Calculated properties

r²SCAN gives BiGaO3 in Pmc21 a bulk modulus of 104 GPa.
r²SCAN+U gives RbAgNiF6 in F-43m a bulk modulus of 85 GPa.
r²SCAN gives NbMn3C in P4/nmm a bulk modulus of 123 GPa.
r²SCAN predicts that SrCeBiAuO6 in P2/m has a bulk modulus of 103 GPa.
r²SCAN predicts that HfTi8PbSi2C6 in P3m1 has a bulk modulus of 176 GPa.
r²SCAN gives MgTi2CN2 in P-3m1 a bulk modulus of 230 GPa.
r²SCAN gives monoclinic ZnSiO3 pyroxene a bulk modulus of 87 GPa. In experiments on it, the bulk modulus is 73.9 GPa (single crystal, single-crystal X-ray P-V data to 1.92 GPa).
r²SCAN gives AlSi3C3N in R3m a bulk modulus of 222 GPa.